According to MACE-MPA-0 (machine-learned potential), Mg2NbPd3 in P4/mmm (+2% biaxial strain in the (100) plane) (remark: without LO-TO splitting) has a maximum zone-center phonon frequency (no LO-TO splitting) of 252 cm-1.
At the PBEsol level, Zr2Ir3Al2 in R-3m, #166 shows a ΔEf of -0.8 eV atom⁻¹.
According to r²SCAN, Pb3Zn3SeTe5 in P3m1, #156 (at 1.5 GPa) has an atomic volume of 34 Å³/atom.
According to SevenNet-0 (machine-learned potential), YNi2In in P63/mmc, #194 has a c44 of 33.31 GPa, a Poisson's ratio (Hill) of 0.373, a longitudinal sound velocity vl (polycrystalline) of 4.287 km s⁻¹, an isotropic aggregate VS of 1.927 km s⁻¹ and a θD^el of 247.0 K.
At the PET-MAD-S 1.6+D3(BJ) (machine-learned potential) level, BeAt2 in C2/c, #15 shows an atomic volume of 36 Å³/atom.
At the LDA level, InGaTe2 in Pmn21, #31 shows an atomic volume of 27 Å³/atom.
According to LDA, Sc2BiSbO8 in Cmmm has an atomic volume of 12 Å³/atom.
At the r²SCAN level, Si3C in P3m1, #156 (at 20 GPa) (remark: doubtful: the cell's symmetry or starting geometry may have kept it from a lower structure) shows a D_calc of 3.387 g cm⁻³, an average nearest-neighbor distance ⟨dNN⟩ of 1.927 Å, a smallest first-neighbour distance of silicon of 1.784 Å, a distance from silicon to the furthest atom in its first coordination sphere of 2.460 Å and a dilatation ΔV/V of -19.82 %.
According to r²SCAN, KLiBe2As2 in P-3m1, #164 has a ΔEf of -0.6 eV atom⁻¹.
According to PET-OMAD-S (machine-learned potential), Sr4GeTeI2 in P2/m (-3% uniaxial strain along [100]) (remark: without LO-TO splitting) has a maximum zone-center phonon frequency (no LO-TO splitting) of 163 cm-1.
At the vdW-DF2 level, Hf3SSe4Te in P3m1 (+1% uniaxial strain along [11-20], other dimensions held) shows a density of states N(E) averaged over approximately EF ± 0.2 eV of 0.179 states/eV per atom.
According to PBEsol, Nb10SnPb in C2/m, #12 (-1.5% uniaxial strain along [100]) has an atomic volume of 18 Å³/atom.
According to PET-OMat-S (machine-learned potential), CaZn3Ge in P4mm, #99 has a ΔEf of -0.3 eV atom⁻¹.
According to HSE06, Ba3SrMg4 in Im-3m, #229 has a density of states N(E) averaged over approximately EF ± 0.4 eV of 0.844 states/eV per atom, a G_Hill of 12.32 GPa, a Young's modulus E in the Hill approximation of 29.63 GPa, a highest Gamma-point phonon wavenumber of the calculated cell of 154.9 cm-1, an E_mix (ref. BaMg and SrMg, both Pmma) of 7.482 meV per atom and a Poisson's ratio (Hill) of 0.203.
According to optB86b-vdW, In3AlPSb3 in P3m1, #156 has a density of states N(E) averaged over approximately EF ± 0.2 eV of 0.060 states/eV per atom.
At the PET-MAD-S 1.6 (machine-learned potential) level, Rb4Na2PAs in P-6m2, #187 shows a c44 of 10.70 GPa, a Poisson's ratio (Hill) of 0.227, a longitudinal sound velocity vl (polycrystalline) of 3.100 km s⁻¹, an isotropic aggregate VS of 1.842 km s⁻¹ and a θD^el of 185.5 K.
At the AM05 level, LaCoNiB2 in I-4m2, #119 shows an atomic volume of 13 Å³/atom.
According to HSE06, Ba2SeH2 in I4/mmm (-1% biaxial strain in the (100) plane) has a calculated band-gap energy of 2.9 eV.
According to revTPSS, Mg3GeC2N6 in C2/m, #12 has a direction-averaged hole mass mh (harmonic mean) of 1.066 mₑ.
According to PBEsol, Ga2AlSb3 in C2221, #20 has a calculated Eg (direct) of 0.449 eV.
At the PET-OMat-S (machine-learned potential) level, PdNi2Al in P4/mmm (-1.5% uniaxial strain along [001]) (remark: without LO-TO splitting) shows a maximum zone-center phonon frequency (no LO-TO splitting) of 301 cm-1.
At the PBEsol level, LaAgSb2 in P4/nmm, #129 (remark: without LO-TO splitting) shows a maximum zone-center phonon frequency (no LO-TO splitting) of 160 cm-1. When it is measured, the highest zone-centre phonon is 151 cm⁻¹ (single crystal, 295 K, Raman).
According to rVV10, ReNCl4 in I4 (at 4 GPa) has a lowest zone-center optical phonon frequency (negative if imaginary) of 133.7 cm-1.
At the CAM-B3LYP level, ilmenite-type calcium stannate shows a lowest zone-center optical phonon frequency (negative if imaginary) of 160.8 cm-1.
According to r²SCAN, Li2InGaSe4 in I-4, #82 (+3% uniaxial strain along [001]) has a strain energy of 1.917 meV per atom and a σ_uniaxial (tensile > 0) of 0.868 GPa.
According to HSE06, Mg3Cu4S5Se2 in R3m, #160 has a calculated band-gap energy of 0.0 eV.
At the PET-MAD-S 1.6+D3(BJ) (machine-learned potential) level, chalcopyrite CuBS2 (+4.5% uniaxial strain along [001]) shows a strain energy of 10.19 meV per atom and a σ_uniaxial (tensile > 0) of 5.305 GPa.
At the LDA level, CoMoN2 in P63mc, #186 shows a density of states N(E) averaged over approximately EF ± 0.2 eV of 0.649 states/eV per atom, a spin polarization ratio near the Fermi energy of -40.78 % and a largest atomic spin magnetic moment of 0.661 μ_B.
At the MACE-MPA-0 (machine-learned potential) level, LaScPd2Ga2 in P-3m1, #164 shows a K0 of 75 GPa.
According to PBEsol+SOC, vacancy-ordered double perovskite rubidium hexabromotellurate in Fm-3m, #225 has a calculated Eg (direct) of 2.044 eV.
According to SevenNet-0 (machine-learned potential), EuRhSi in P4/nmm, #129 has a lowest zone-center optical phonon frequency (negative if imaginary) of 69.72 cm-1.
At the PBEsol level, Sr2TaNbF14 in Pm, #6 shows an average high-frequency dielectric constant of 2.559 and a directionally averaged long-wavelength refractive index of 1.600.